Computed values

crystal; symmetry; system; measured; method; remark; ionisation energy [eV]
BiSb3Se2Te4; Cm, monoclinic; 2D sheet, 2 layers; -; r²SCAN+D3(BJ); doubtful; 4.98
GaAl2N3; P3m1; (11-20) surface, 4.7 Å film; -; HSE06@PBE; -; 6.22
PtSnS4; C2/m, monoclinic; 2D sheet, 3 layers; -; PBE0@PBE; -; 6.98
CdI2-type hafnium diselenide; -; 2D sheet, 5 layers; -; PBE+D3(BJ); -; 5.43
Li4PCl(11-20); R-3m, rhombohedral; 6.3 Å film; -; GGA-PBEsol; -; 4.01
ordered GeS0.5Te0.5(010); Cm, monoclinic; 17.9 Å film; -; GGA-PBEsol; -; 4.68
GaTiCl6; R3, rhombohedral; 2D sheet, 1 layer; -; r²SCAN; -; 5.77
ordered Mg0.75Zn0.25O(110); P4/mmm, tetragonal; 8.5 Å film; -; HSE; -; 6.00
MoSeTe; R3m, rhombohedral; 2D sheet, 2 layers; -; PBE+D3(BJ); doubtful; 4.12
ordered Cs0.5K0.5Br; -; (11-20) thin film, about 7 Å thick, with Rb for the outermost Cs; -; PBE0@PBE; -; 6.92
ε-gallium telluride; -; 2D sheet, 2 layers; GaTe (C2/m): ionisation energy 4.95 eV; r²SCAN+D4; doubtful; 5.03
Ge5C3; Cm; (010) surface, 5.0 Å film; -; GGA-PBEsol; -; 4.78
AlNO4(100); P21, monoclinic; 7.8 Å film; -; GGA-PBEsol; -; 7.99
Hf3S4Se2; -; zirconium substituting for hafnium (next to 5 S and 1 Se) in a sheet, 1 in 9; -; GGA-PBEsol; -; 5.82
tin monosulfide; -; 2D sheet; -; r²SCAN+rVV10; -; 4.66
orthorhombic tantalum(V) nitride(001); -; 15.4 Å film; Ta3N5 (orthorhombic, Cmcm): ionisation energy 6.2 eV (nanostructure, UPS); GGA-PBEsol; -; 4.76